When tetragonal Cr3P (No. 82) (treated as non-magnetic) is calculated with DFT (PBE), the density is 6.70 g/cm3, the E_coh per atom is 4.31 eV per atom and the D(EF) is 0.95 per eV per atom. In experiments on Cr3P (tetragonal, I-4), the density is 6.1 g/cm³. When orthorhombic iodine pentoxide (No. 43) is calculated with r2SCAN+rVV10, the net magnetic moment μ is 0.00 μ_B/atom. We ran r2SCAN+rVV10 on TiSeI (Pmmn) (no spin) and found that its volume per atom is 26.2 A^3/atom. We ran DFT (PBE) on tetragonal LaCoSi (No. 129) and found that its volume per atom is 20.1 A^3/atom. We ran DFT (PBE) on L21 Ni2ZrAl and found that its net magnetic moment μ is 0.00 μ_B/atom. We ran DFT (r2SCAN) on monoclinic Mg2TaO3F3 (No. 8) and found that its net magnetic moment μ is 0.00 μ_B/atom. When CsCl-type VFe is calculated with DFT (r2SCAN), the volume per atom is 12.7 A^3/atom. Measurements on VFe (Pm-3m) find a volume of 12.32 Å³/atom (diffraction). We ran r2SCAN0 on orthorhombic magnesium orthosilicate (No. 36) and found that its volume per atom is 8.5 A^3/atom. Experiment gives Mg2SiO4 (Pnma) a volume of 10.34 Å³/atom (diffraction). When cubic FeNiGa2 (No. 225) is calculated with DFT (r2SCAN), the volume per atom is 12.2 A^3/atom. When hexagonal CsMnVO4 (No. 173) is calculated with r2SCAN+U, the density is 3.73 g/cm3 and the ΔE vs. competing phases is -39 meV/atom. When tetragonal ThRuAs (No. 129) is calculated with the learned potential PET-MAD, at its own relaxed structure and not DFT's, the volume after relaxation with a machine-learning potential only is 20.48 A^3/atom, the formation energy from geometry optimization with a machine learning interatomic potential alone is -0.912 eV per atom and the ML-potential energy above competing phases at the potential's own optimised structure is 144 meV/atom. We ran r2SCAN+U on tetragonal MnSbO4 (No. 109) and found that its maximum spin polarization of the current over all directions is 0.0 %, its maximal altermagnetic spin-splitting energy is 0.00 eV, its average altermagnetic spin splitting is 0.000 eV and its stabilization energy of the best altermagnetic state over the best non-altermagnetic state is -49.5 meV per magnetic atom. We ran r2SCAN+rVV10 on Bi4As2Te3 (P-3m1) and found that its volume per atom is 31.2 A^3/atom. We ran DFT (PBE) on tetragonal RbGd2F7 (No. 113) and found that its calculated band gap is 4.42 eV. We ran DFT (r2SCAN) on tetragonal ordered Cs0.5Na0.5H (No. 122) and found that its ΔHf is -0.23 eV per atom. When tetragonal ordered Ba0.5Sr0.5Cu2O2 (No. 119) is calculated with DFT (r2SCAN), the density is 5.79 g/cm3 and the E_coh per atom is 4.58 eV per atom. We ran DFT (r2SCAN) on orthorhombic Ti3ZnGa2Al4 (No. 65) and found that its volume per atom is 15.2 A^3/atom. We ran DFT (r2SCAN) on orthorhombic TlCrBrCl2 (No. 63) and found that its volume per atom is 27.6 A^3/atom. When tetragonal PbBi2O4Cl (No. 123) is calculated with HSE06+D3, the ΔHf is -1.07 eV per atom. When CdRh2O4 (Fd-3m) is calculated with DFT (r2SCAN), the density is 7.46 g/cm3, the ΔE vs. competing phases is -53 meV/atom and the E_coh per atom is 4.36 eV per atom. We ran r2SCAN+rVV10 on trigonal Be11C4N2 (No. 156) and found that its bulk modulus B is 199 GPa. When monoclinic GaGe2Br7 (No. 12) is calculated with r2SCAN+D4, the ΔHf is -0.71 eV per atom. When rhombohedral thallium monotelluride (No. 160) is calculated with vdW-DF-cx, the area-normalized exfoliation energy is 21.4 meV/Å². When orthorhombic Sr2MnO2(BO3) (No. 46) is calculated with r2SCAN+U, the ΔHf is -2.84 eV per atom.